germanium dihydride [No. 96], +1.12% shear strain between [100] and [001] / rev-vdW-DF2 / average nearest-neighbor distance: 1.668 Å / smallest first-neighbour distance of hydrogen: 1.668 Å / distance from hydrogen to the furthest atom in its first coordination sphere: 1.669 Å
TaMoSe3Te [P3m1] / r²SCAN+rVV10 / near-Fermi-level density of states (DOS, window half-width ≈ 0.2 eV): 0.515 states/eV per atom
CsCl-type AuZn / DFT-PBEsol / cell volume per atom: 15.3 Å^3/atom; vs experiment: volume 15.48 Å³/atom (diffraction)
Fe2Bi2Pb4O13 [Imm2] / PBE+U / lattice parameter a: 7.388 Å / unit-cell edge length b: 7.744 Å / cell length c: 10.89 Å
La2FeAlO6 [P4/mmm], at 10 GPa / DFT-PBE / computed bandgap energy: 0.00 eV
Sn3SiGe4 [No. 8], +1% biaxial strain in the (001) plane / DFT-PBE / strain energy: 1.419 meV atom⁻¹ / mean in-plane stress σ_∥ (positive = tensile): 0.909 GPa
Hf3GeO8 [No. 215], +2% biaxial strain in the (111) plane, other dimensions held / HSE06@PBE / computed bandgap energy: 6.03 eV
PtPdSi4 [R-3m], +3% shear strain between [1-100] and [0001] / RPBE / near-Fermi-level density of states (DOS, window half-width ≈ 0.2 eV): 0.441 states/eV per atom
fcc palladium / DFT-r2SCAN / near-Fermi-level density of states (DOS, window half-width ≈ 0.2 eV): 2.060 states/eV per atom / average electron speed at the Fermi level: 2.914 10⁵ m/s / G_VRH: 40.88 GPa / VRH Young's modulus: 114.2 GPa / single-crystal elastic constant C11: 214.0 GPa / single-crystal elastic constant C12: 171.5 GPa; vs experiment: shear modulus 43.5 GPa (fcc), Young's modulus 121 GPa (fcc, 293 K, dynamic), C11 234.1 GPa (fcc, 0 K), C12 176.1 GPa (0 K, adiabatic)
SrC2N2S2 [C2/c] / DFT-r2SCAN / computed bandgap energy: 4.23 eV
In3BN4 [No. 6] / LAK / harmonic average of the effective mass of holes over crystal directions: 0.267 m_0
LiBiF4 [R-3m] / PET-MAD-S 1.6+D3(BJ) (machine-learned potential) / ΔE_f: -2.68 eV per atom
TiNb5W2C4 [No. 6], -0.8% uniaxial strain along [001] / DFT-PBEsol / near-Fermi-level density of states (DOS, window half-width ≈ 0.4 eV): 0.428 states/eV per atom / strain energy: 1.046 meV atom⁻¹ / tension-positive uniaxial stress: -2.739 GPa
fcc elemental magnesium / MEAM (force field) / longitudinal sound speed in the polycrystalline material: 5.928 km/s / shear sound speed (polycrystalline): 3.242 km/s / Debye temperature Θ_D from the average sound velocity: 377.4 K; vs experiment: Mg (P63/mmc): transverse speed of sound 3081 m/s (polycrystal, 298 K, as-extruded, textured, shear polarised along transverse direction, ultrasonic pulse), Debye temperature 400 K (calorimetric, low-temperature limit); Mg (phase not stated): longitudinal speed of sound 5.77 km/s (bulk (plate) velocity)
TiWSi4 [No. 22], +0.8% biaxial strain in the (001) plane / PET-OMAD-S (machine-learned potential) / cell volume per atom: 13.7 Å^3/atom
HfZrO4 [P-4m2], on the lattice of HfTiO4 / DFT-PBEsol / average nearest-neighbor distance: 2.046 Å / average distance from the Zr site to its 4 nearest neighbors: 2.050 Å